Simulation summary

Crystal, Space group, System, expt., Functional, Remark, Result
SrMgAg5, I-4m2, -, -, HSE12s, -, volume 21.5 Å³/atom
rhombohedral Ca2LaNbO6, "R3, No. 146", pressure: 16 GPa, -, DFT-r2SCAN, -, calculated energy gap 4.27 eV
tetragonal Ba2LuO3Cl, "P4/nmm, No. 129", -, -, DFT-PBEsol, -, volume 19.3 Å³/atom
SbNO, Cc, -, -, AFQMC, -, E_coh 3.452 eV atom⁻¹
ScPdCuSn, F-43m, -, -, BLYP, -, electronic DOS in a window of about ±0.2 eV centered on the Fermi energy 0.414 states/eV per atom; ⟨vF⟩ 5.401 10⁵ m/s; GH 17.21 GPa; aggregate Young's modulus Y (VRH) 48.63 GPa; single-crystal elastic constant C11 97.99 GPa; single-crystal elastic constant C12 90.19 GPa
tetragonal AgZn2InSe4, "I-42m, No. 121", cell parameters taken from AgZn2InS4, -, SevenNet-0 (machine-learned potential), without LO-TO splitting, highest phonon wavenumber at q = 0 (without LO–TO splitting) 245 cm⁻¹
hexagonal manganese diboride, "P63/mmc, No. 194", cell parameters taken from WB2, "unstrained MnB2 (P6/mmm): ordered moment 2.6 μB (for Mn, 77 K)", DFT-HSE06, -, electronic DOS in a window of about ±0.4 eV centered on the Fermi energy 0.232 states/eV per atom; spin polarization near EF 3.84 %; highest spin magnetic moment among all atomic sites 3.477 μB
tetragonal SnSSe, "I41md, No. 109", uniaxial strain ε = +1.5% along [110], "SnSSe (alloy, P-3m1): band gap 1.59 eV (nanostructure, diffuse reflectance)", DFT-HSE06, -, calculated energy gap 1.40 eV
orthorhombic CoCu5, "Cmmm, No. 65", -, -, DFT-r2SCAN, -, ΔEf 0.08 eV atom⁻¹
NaLi3B2F10, C2/m, -0.5% biaxial strain in the (001) plane, -, DFT-PBEsol, -, volume 10.9 Å³/atom
orthorhombic Hf4NbMo, "Cmmm, No. 65", -, -, DFT-r2SCAN, -, electronic DOS in a window of about ±0.4 eV centered on the Fermi energy 1.031 states/eV per atom; maximum zone-centre phonon frequency ω_max of the modelled cell 212.2 cm⁻¹; enthalpy of mixing ΔH_mix from the Cmmm end members Hf5Mo and Nb5Mo 75.01 meV/atom
tetragonal BaMgGa, "P4/nmm, No. 129", -, -, DFT-PBEsol, -, single-crystal elastic constant C33 33.85 GPa; single-crystal elastic constant C44 13.90 GPa; direction-averaged ωp 2.990 eV; intraband plasma energy for polarisation parallel to the basal plane 3.573 eV; c-axis Drude plasma frequency 1.137 eV; direction-averaged ρλ 19.71 10⁻¹⁶ Ω m²
rhombohedral SrRhCl6, "R-3m, No. 166", -, -, DFT-r2SCAN, doubtful: it relaxed to a cell whose proportions differ from the given one's by over 8%, lowest Γ-point phonon frequency excluding acoustic modes (imaginary reported as negative) -43.99 cm⁻¹
orthorhombic La3ZnCdSn2, "Imm2, No. 44", -, -, DFT-r2SCAN, -, crystal density 6.597 g cm⁻³; mean nearest-neighbour (NN) spacing 2.958 Å; unit-cell parameter a 4.540 Å; b 4.652 Å; cell length c 19.83 Å; average nearest-neighbor distance around Zn (CN = 3) 2.657 Å
tetragonal ordered Mg0.5Cd0.5SnP2, "I-4, No. 82", -, -, DFT-PBEsol, -, hole eff. mass (directional harmonic avg.) 0.201 m₀; GH 27.72 GPa; aggregate Young's modulus Y (VRH) 72.47 GPa; single-crystal elastic constant C11 86.83 GPa; single-crystal elastic constant C12 50.66 GPa
tetragonal Hf2CuAs4, "P-4m2, No. 115", -, -, DFT-PBEsol, -, calculated energy gap 0.00 eV
Al4PAs3, I-42m, -, -, DFT-r2SCAN, -, volume 22.2 Å³/atom
W3MoS5Se3, P3m1, +1.6% uniaxial strain along [11-20], -, rVV10, without LO-TO splitting, highest phonon wavenumber at q = 0 (without LO–TO splitting) 433 cm⁻¹
CsRbF2, P4/mmm, -, -, PET-MAD-S 1.6+D3(BJ) (machine-learned potential), -, GH 12.38 GPa; aggregate Young's modulus Y (VRH) 33.22 GPa; single-crystal elastic constant C11 89.76 GPa; single-crystal elastic constant C12 7.16 GPa; single-crystal elastic constant C13 8.21 GPa; single-crystal elastic constant C33 87.12 GPa
cubic SrCaAgAs, "F-43m, No. 216", -, -, evGW0@r²SCAN, doubtful: the gap is so narrow that the bands may be crossed or inverted, calculated energy gap 0.11 eV
orthorhombic ZrIrCu, "Cmcm, No. 63", -, -, DFT-PBEsol, without LO-TO splitting, highest phonon wavenumber at q = 0 (without LO–TO splitting) 237 cm⁻¹
tetragonal ordered W0.5Mo0.5Pt, "P4/mmm, No. 123", -, -, SOGGA, -, ΔEf -0.25 eV atom⁻¹
D03-ordered triiron aluminide, -, "+2% biaxial strain in (001), no Poisson relaxation", -, MEAM (force field), -, lowest Γ-point phonon frequency excluding acoustic modes (imaginary reported as negative) 213.7 cm⁻¹
Ga3B2As5, I-4m2, -, -, DFT-r2SCAN, -, crystal density 5.333 g cm⁻³; mean nearest-neighbour (NN) spacing 2.286 Å; unit-cell parameter a 3.728 Å; cell length c 27.13 Å; average Ga-site bond length (4 nearest neighbors) 2.394 Å